Q: What does MS-B86bl give for Hf6N2O in P-31m?
A: The volume is 15 Å³ per atom.

Q: What does DFT (r2SCAN) give for B1 hafnium nitride?
A: The electron-phonon coupling constant λ is 0.956 and the electrons' mean free path at 300 K is 4.349 nm.

Q: What does hybrid DFT (HSE06) give for InLiAs in P-3m1?
A: The volume is 23 Å³ per atom.

Q: What does DFT-PBEsol give for Ga2ScYN4 in P4/mmm?
A: The elastic constant C33 is 309.6 GPa, the elastic constant C44 is 125.1 GPa, the Poisson's ratio (Hill average) is 0.233, the longitudinal speed of sound in a polycrystal is 7.607 km/s, the transverse speed of sound in a polycrystal is 4.486 km/s and the elastic Debye temperature is 656.3 K.

Task: estimate the SevenNet-l3i5 (machine-learned potential) result for Bi3Al3K2CsH3 in R3.
Answer: transverse speed of sound in a polycrystal 1.284 km/s and elastic Debye temperature 139.9 K

Q: What does hybrid DFT (HSE06) give for FeRuHfSi in Imm2?
A: The computed band gap is 1.5 eV.

Task: estimate the DFT (LDA) result for Nb2SrCa3O9 in P-3m1 (remark: doubtful).
Answer: hole mass (harmonic mean over directions) 1.769 m_e

Task: estimate the PET-OMAD-S (machine-learned potential) result for GaCdBa in P6_3/mmc (remark: without LO-TO splitting).
Answer: highest zone-center phonon 138 cm⁻¹

Task: estimate the DFT-PBEsol result for CsCuS in P63/mmc.
Answer: formation energy -0.7 eV per atom

Task: estimate the vdW-DF-cx result for GaNi2Ti3 in P4/mmm.
Answer: volume 14 Å³ per atom

Task: estimate the hybrid DFT (HSE06) result for CdSe in Fm-3m (-1% biaxial strain in the (001) plane).
Answer: volume 23 Å³ per atom
Measurements on unstrained CdSe (P63mc) find a volume of 28.05 Å³/atom (diffraction).

Q: What does PET-OMAD-S (machine-learned potential) give for Zr2HfSc3P6 in C2/m?
A: The volume is 18 Å³ per atom.

Task: estimate the hybrid DFT (HSE06) result for Rb2HfCl2I4 in C2/m.
Answer: volume 40 Å³ per atom

Task: estimate the hybrid DFT (HSE06) result for TiSiC2 in P-4m2.
Answer: computed band gap 1.5 eV

Q: What does DFT-PBEsol give for Mo5Ti3 in Cmmm?
A: The density of states within about 0.2 eV of the Fermi level is 1.236 states/eV per atom, the shear modulus (Hill average) is 41.59 GPa, the Young's modulus (Hill average) is 117.0 GPa, the Poisson's ratio (Hill average) is 0.407, the longitudinal speed of sound in a polycrystal is 5.582 km/s and the transverse speed of sound in a polycrystal is 2.213 km/s.

Q: What does PET-MAD-S 1.6 (machine-learned potential) give for HfZr4 in Immm (-2% biaxial strain in the (010) plane) (remark: without LO-TO splitting)?
A: The highest zone-center phonon is 187 cm⁻¹.